DFT results

With r2SCAN, we obtain for Zr4Co4Ge7 (I4/mmm) a γ_min for Γ-point modes with ω > 50 cm⁻¹ of 0.96, a mode Grüneisen parameter γ_i for the highest zone-centre optical mode of 2.15, a frequency shift per unit pressure of the highest Gamma-point phonon of 4.07 cm⁻¹ per GPa, an ω_max(Γ) without LO-TO splitting of 297 cm-1, a pressure coefficient of the highest-frequency Raman mode of 2.65 cm⁻¹ per GPa and a bulk modulus K under hydrostatic loading of 157 GPa. Calculations on sulvanite-type Cu3VTe4 with r2SCAN yield a γ_min for Γ-point modes with ω > 50 cm⁻¹ of -0.25, a mode Grüneisen parameter γ_i for the highest zone-centre optical mode of 0.18, a frequency shift per unit pressure of the highest Gamma-point phonon of 1.55 cm⁻¹ per GPa, an ω_max(Γ) without LO-TO splitting of 294 cm-1, a pressure coefficient of the highest-frequency Raman-active mode of 1.55 cm⁻¹ per GPa and a bulk modulus K under hydrostatic loading of 33 GPa. With r2SCAN, we obtain for CaGe(PO4)2 (C2/c) a γ_min for Γ-point modes with ω > 50 cm⁻¹ of 0.18, a mode Grüneisen parameter γ_i for the highest zone-centre optical mode of 0.31, a frequency shift per unit pressure of the highest Gamma-point phonon of 4.63 cm⁻¹ per GPa, an ω_max(Γ) without LO-TO splitting of 1221 cm-1, a pressure coefficient of the highest-frequency Raman-active mode of 4.63 cm⁻¹ per GPa and a bulk modulus K under hydrostatic loading of 82 GPa. Calculations on Sr2Pt4ZnSi3 (P-4m2) with r2SCAN yield a γ_min for Γ-point modes with ω > 50 cm⁻¹ of 0.71, a mode Grüneisen parameter γ_i for the highest zone-centre optical mode of 1.55, a frequency shift per unit pressure of the highest Gamma-point phonon of 4.11 cm⁻¹ per GPa, an ω_max(Γ) without LO-TO splitting of 331 cm-1, a pressure coefficient of the highest-frequency Raman mode of 4.11 cm⁻¹ per GPa and a bulk modulus K under hydrostatic loading of 125 GPa. Calculations on CuIn3Sb2Te2 (P-4m2) with r2SCAN+rVV10 yield a γ_min for Γ-point modes with ω > 50 cm⁻¹ of 1.18, a mode Grüneisen parameter γ_i for the highest zone-centre optical mode of 1.18, a pressure coefficient of the highest-frequency Raman mode of 4.55 cm⁻¹ per GPa, a frequency shift per unit pressure of the highest Gamma-point phonon of 4.55 cm⁻¹ per GPa, an ω_max(Γ) without LO-TO splitting of 187 cm-1 and a bulk modulus K under hydrostatic loading of 48 GPa. Calculations on Co3NiAlGe3 (R3) with r2SCAN yield a γ_min for Γ-point modes with ω > 50 cm⁻¹ of 1.44, a mode Grüneisen parameter γ_i for the highest zone-centre optical mode of 1.58, a frequency shift per unit pressure of the highest Gamma-point phonon of 3.19 cm⁻¹ per GPa, an ω_max(Γ) without LO-TO splitting of 371 cm-1, a pressure coefficient of the highest-frequency Raman mode of 3.19 cm⁻¹ per GPa and a bulk modulus K under hydrostatic loading of 183 GPa. With r2SCAN, we obtain for delafossite CuAlO2 (R-3m) a γ_min for Γ-point modes with ω > 50 cm⁻¹ of -0.45, a mode Grüneisen parameter γ_i for the highest zone-centre optical mode of 1.09, a frequency shift per unit pressure of the highest Gamma-point phonon of 4.62 cm⁻¹ per GPa, an ω_max(Γ) without LO-TO splitting of 773 cm-1, a pressure coefficient of the highest-frequency Raman-active mode of 4.62 cm⁻¹ per GPa and a bulk modulus K under hydrostatic loading of 182 GPa. When it is measured, the highest zone-centre phonon is 773 cm⁻¹ (delafossite 3R, powder, 300 K, Raman spectroscopy). Calculations on Ti2MoGe2 (P4/mbm) with r2SCAN yield a γ_min for Γ-point modes with ω > 50 cm⁻¹ of 1.14, a mode Grüneisen parameter γ_i for the highest zone-centre optical mode of 1.89, a frequency shift per unit pressure of the highest Gamma-point phonon of 3.81 cm⁻¹ per GPa, an ω_max(Γ) without LO-TO splitting of 335 cm-1, a pressure coefficient of the highest-frequency Raman mode of 3.81 cm⁻¹ per GPa and a bulk modulus K under hydrostatic loading of 166 GPa.